Calculated properties

compound	space group	case	theory	remark	result	experiment
Sn3Ge3As8	No. 146	-	hybrid DFT (HSE06)	doubtful: the step to a band edge, which was taken from another method's bands, may not hold here	theoretical energy band gap 0.34 eV	-
Ge3Si5C4	No. 6	at 15 GPa	MS2	-	electronic DOS in a window of about ±0.4 eV centered on the Fermi energy 0.158 states/eV per atom	-
chalcopyrite InGaP2	No. 122	+1.5% biaxial strain in the (001) plane	PET-OMAD-S (machine-learned potential)	-	atomic volume 22.9 Å^3/atom	-
Hf3ZrTi2N6	No. 2	+1.6% biaxial strain in the (001) plane	r2SCAN+SOC	-	electronic DOS in a window of about ±0.4 eV centered on the Fermi energy 0.370 states/eV per atom	-
cesium hexachloropalladate (Cs2PdCl6)	No. 225	-	GW (G0W0 from PBE)	-	theoretical energy band gap 3.75 eV	-
lanthanum copper oxysulfide (LaCuOS)	No. 129	-	DFT (r2SCAN)	-	atomic volume 16.9 Å^3/atom	volume = 17.00 Å³/atom (diffraction)
Pb2Cd2S3Se	No. 156	-	rev-vdW-DF2	doubtful: it includes the strain energy of another functional's geometry	ΔEf -0.53 eV atom⁻¹	-
gold (Au)	No. 166	-	DFT (r2SCAN)	-	frequency of the lowest Γ-point optical mode (negative values denote imaginary frequencies) 30.04 cm^-1	-
tetragonal hafnium(IV) oxide	-	at 12 GPa	DFT (PBE)	-	atomic volume 10.7 Å^3/atom	HfO2 (P21/c) at ambient pressure: volume = 11.53 Å³/atom (diffraction)
ScInN2	No. 115	-	revPBE	without LO-TO splitting	highest optical phonon frequency at Γ 561 cm^-1	-
strontium hydride fluoride (SrHF)	No. 216	on the lattice of BaHF	DFT (PBEsol)	-	ε(0) 19.7	-
ZrHf3O8	No. 47	on the lattice of ZrTi3O8	DFT (PBEsol)	-	mean nearest-neighbour distance 1.987 Å; mean distance d_avg of the 6 nearest atoms from the Hf site 1.995 Å	-
PbBi2ZrO6	No. 155	-	hybrid DFT (HSE06)	-	theoretical direct gap Eg,dir 1.822 eV	-
NbCo2Cu	No. 156	-	PW91	-	net magnetic moment μ 0.76 μ_B/atom	-
CrZnTe2	No. 166	-	DFT (PBE)	not the ground state	electronic DOS in a window of about ±0.2 eV centered on the Fermi energy 0.438 states/eV per atom; average Fermi velocity 4.385 10⁵ m/s; spin polarisation near the Fermi level 12.06 %; largest local magnetic moment (spin contribution) 3.003 μ_B	-
MgZnO2	P3m1	-	r2SCAN+D4	-	atomic volume 9.4 Å^3/atom	-
hafnium silicon selenide (HfSiSe)	No. 129	-1% biaxial strain in the (001) plane	DFT (r2SCAN)	-	frequency of the lowest Γ-point optical mode (negative values denote imaginary frequencies) 81.77 cm^-1	-
cubic cobalt diselenide	-	-	DFT (PBE)	-	electronic DOS in a window of about ±0.4 eV centered on the Fermi energy 0.721 states/eV per atom	-
cubic cesium thallium trichloride	No. 225	-	SevenNet-0 (machine-learned potential)	-	atomic volume 36.2 Å^3/atom	-
carbon (C)	No. 166	+2.4% biaxial strain in the (0001) plane	rev-vdW-DF2	-	atomic volume 9.5 Å^3/atom	unstrained C (Fd-3m): volume = 5.67 Å³/atom (293 K, diffraction)
H2Sb2TiO6	No. 164	-	PBE+D3(BJ)	-	directional harmonic mean hole mass ⟨1/mh*⟩⁻¹ 2.435 m_0	-
Hf3Nb2Cr3N8	No. 6	+4.5% biaxial strain in the (100) plane, other dimensions held	DFT (PBEsol)	-	electronic DOS in a window of about ±0.4 eV centered on the Fermi energy 0.385 states/eV per atom; spin polarisation near the Fermi level 3.72 %; largest local magnetic moment (spin contribution) 2.199 μ_B; elastic strain energy 75.60 meV atom⁻¹; average of the two in-plane principal stresses (tension taken as positive) 23.16 GPa	-
LiBGeO4	No. 82	-	DFT (PBE)	without LO-TO splitting	highest optical phonon frequency at Γ 890 cm^-1	-
β-trigermanium tetranitride	No. 176	-	PBE+D3(BJ)	-	me* 0.24 m_0	-